{"formula": "rhombohedral LiFeF6", "sg": "R-3", "xc": "vdW-DF-cx", "maximum local spin moment [μB]": 2.298}
{"formula": "cubic FeNiSn", "sg": "F-43m", "xc": "PBEsol+SOC", "maximum local spin moment [μB]": 2.902, "largest absolute orbital contribution to an atom's magnetic moment [μB]": 0.098}
{"formula": "cubic Mg6MnO8", "sg": "Fm-3m", "case": "-0.5% uniaxial strain along [001]", "xc": "HSE06 hybrid DFT", "maximum local spin moment [μB]": 2.977}
{"formula": "monoclinic Nb2MnTe4", "sg": "C2/m", "case": "spins up-up-down", "xc": "HSE06 hybrid DFT", "maximum local spin moment [μB]": 4.261, "energy relative to the ferromagnetically initialized state [meV per Mn atom]": -3.177}
{"formula": "monoclinic ordered MgMnS1.5Te0.5", "sg": "Cm", "case": "spins up-up-down", "xc": "HSE06 hybrid DFT", "maximum local spin moment [μB]": 4.471, "energy relative to the ferromagnetically initialized state [meV per Mn atom]": -79.22}
{"formula": "cubic MnHfF6", "sg": "Fm-3m", "case": "spins up-up-down-down", "xc": "LDA+U", "maximum local spin moment [μB]": 4.678, "energy relative to the ferromagnetically initialized state [meV per Mn atom]": -0.521}
{"formula": "triclinic C14H8CuN6O2", "sg": "P-1", "case": "at 3 GPa", "xc": "rVV10", "maximum local spin moment [μB]": 0.485}
{"formula": "Ba2LuRuO6", "sg": "Fm-3m", "case": "started as P-1", "xc": "HSE12", "remark": "not the ground state", "maximum local spin moment [μB]": 2.194, "measured": "ordered moment 2.06 μB (powder, for Ru, neutron diffraction)"}